Compound  Space group  Case  Method  Theoretical VBM–CBM gap [eV]  measured
orthorhombic Cu2GaAlO4 (copper gallium aluminum oxide)  No. 58  (001) surface plane, film 5.8 angstroms in thickness  PBE  0.99  bulk CuAl0.5Ga0.5O2 (alloy, R-3m): band gap 2.84 eV (optical absorption)
rhombohedral SSeW  No. 160  2D sheet, 1-layer-thick film  r2SCAN  1.94  SSeW (R3m): optical gap 1.84 eV (film, 1 layer, photoluminescence band centre)
CdHgBeTe3  P3m1  (11-20) surface, 6.7 Å film  HSE06@PBE  1.98  -
tetragonal ordered Ge0.5Si0.5O2  No. 109  (110) surface plane, film 6.5 angstroms in thickness  HSE06@PBE  4.84  -
HfTiSi2  -  (100) film, about 7 Å thick (on the ordered crystal's own axes), with Nb for the outermost Ti  PBE  0.00  -
epsilon-gallium selenide  -  2D sheet, 2 layers thick  HSE06@PBE  2.23  GaSe (P-6m2): optical gap 2.4 eV (film, 2 layers, photoluminescence)
hexagonal ordered GaTe0.5Se0.5  No. 186  2D sheet, 4 layers thick  HSE06@PBE  1.01  GaTe0.5Se0.5 (alloy, monoclinic, C2/m): band gap 1.8 eV (nanostructure, photoluminescence)
monoclinic ordered Sn0.25Ge0.125Si0.625  No. 6  -  GW (G₀W₀@PBE)  0.76  -
SnGe3  R3m  (11-20) surface, 6.3 Å film, hydrogen-capped  r2SCAN+rVV10  1.29  -
rhombohedral CGa2S  No. 160  -  HSE06@PBE  1.69  -
orthorhombic FeNiB2 (iron nickel boride)  No. 38  (010) surface plane, film 4.3 angstroms in thickness  PBEsol  0.00  -
tetragonal zirconium silicon selenide  No. 129  (100) surface plane, film 9.0 angstroms in thickness  HSE06  0.00  -
orthorhombic BaSrHf2O6 (barium strontium hafnium oxide)  No. 65  -  B3LYP  5.47  -
antifluorite lithium telluride  No. 225  (111) surface plane, film 7.4 angstroms in thickness  HSE06@PBE  3.73  -
monoclinic Hf2ZrSnO8 (hafnium zirconium tin oxide)  No. 8  -  LDA  3.51  -
trigonal CSi5  No. 156  -  r2SCAN  0.00  -
zinc-blende AlAs  F-43m  -  PBE  1.50  band gap 2.15 eV (zincblende, 300 K, indirect)
orthorhombic YIrC2 (yttrium iridium carbide)  No. 38  (110) surface plane, film 8.5 angstroms in thickness  r2SCAN  0.35  -
rhombohedral CNNaO  No. 160  (11-20) surface plane, film 6.9 angstroms in thickness  HSE06@PBE  5.91  -
orthorhombic ordered Ge0.25Si0.75  No. 44  (010) surface plane, 19.2 Å thick hydrogen-passivated film  HSE06@PBE  1.05  -
monoclinic indium(III) bromide  No. 12  2D sheet, 1-layer-thick film  PBE+D3(BJ)  2.93  -
Bi2BrCl2I3  -  2D sheet  revPBE+D3(BJ)  2.70  -
Pb5S2Se2Te  R-3m  (11-20) surface, 4.3 Å film  PBEsol  1.47  -
CaGe2  P-3m1  (11-20) surface, 6.1 Å film  PBE  0.00  -